Computed values

formula  symmetry  theory  atomic volume [A^3/atom]  measured
TaTcO4  I4_1md  HSE06 hybrid DFT  11.3  -
Sc2Ta2N  C2/m  r2SCAN meta-GGA  16.7  -
CoSnWO6  Pbcn  r2SCAN+U+rVV10  11.0  -
antiperovskite Mn3AgN  Pm-3m  r2SCAN meta-GGA  13.0  volume 12.99 Å³/atom (diffraction)
Zr2P3NO13  Cc  r2SCAN meta-GGA  14.0  -
GaTa3N6  P1  r2SCAN meta-GGA  12.5  -
AcFe2Ge2  C2/m  r2SCAN meta-GGA  19.7  -
NiIn2GeO6  C222_1  r2SCAN+U  12.0  -
ScGa2N3  P3m1  r2SCAN meta-GGA  11.4  -
CuAuO(SeO3)  P-1  r2SCAN+rVV10  13.3  -
Rb2NaScBr6  Fm-3m  r2SCAN+rVV10  32.2  -
CaLaMgTaO6  Pc  r2SCAN meta-GGA  12.3  -